[hybrid DFT (HSE06)] SnCdLi2Se4 (No. 33): calculated smallest direct gap = 2.51 eV, calculated Eg (with SOC) = 2.37 eV [lab value: band gap 2.2 eV (powder, diffuse reflectance)]
[r2SCAN0] ZrSr16Si7O32 (No. 1), spin-paired calculation: crystal density = 4.60 g/cc
[r2SCAN+U] MnZnGeO4 (No. 62): total magnetic moment per atom = 0.00 μB per atom
[DFT (r2SCAN)] ZnTi4N2 (No. 194), (10-10)-oriented surface: E_vac − EF = 3.68 eV
[an optimally tuned hybrid (PBE-based)] MgSiAsP (No. 24): tuned fraction of short-range exact exchange = 29.0 %, WF spread Ω for the orbital used to tune the hybrid = 3.11 Å²
[r2SCAN+U+rVV10] Si2Te (No. 2), (001)-oriented surface: surface energy per unit area = 0.21 J m-2
[DFT (r2SCAN)] Heusler GaCo2Sc, neutral cobalt vacancy (V_Co): change in net spin moment caused by a single vacancy = 0.09 μ_B
[DFT (r2SCAN)] fergusonite holmium tantalate (No. 15), (010)-oriented surface: surface energy per unit area = 0.83 J m-2
[r2SCAN+rVV10] TlHo3C (No. 221): compression modulus = 90 GPa
[optB86b-vdW] sudovikovite (platinum diselenide): average volume per atom = 20.6 Å3/atom [lab value: volume 20.18 Å³/atom (diffraction)]
[the Bethe-Salpeter equation (on r2SCAN's bands, from HSE06's gap)] Ge7F16 (No. 9), gap: HSE06: energy of the lowest optically active exciton (with Eg from HSE06) = 4.53 eV
[r2SCAN+rVV10] TbVO3 (Pnma): shear elastic modulus = 84 GPa, modulus of elasticity in tension = 222 GPa
[DFT (r2SCAN)] Ag23KS8F8 (No. 1): calculated band gap = 0.55 eV
[DFT (r2SCAN)] Cu31Ba16NaO32 (No. 12), (10-1)-oriented surface: IP = 3.34 eV
[hybrid DFT (HSE06)] HgMg4Se5 (No. 160): calculated smallest direct gap = 1.72 eV, calculated Eg (with SOC) = 1.60 eV
[rev-vdW-DF2] BiOS (No. 139): total magnetic moment per atom = 0.00 μB per atom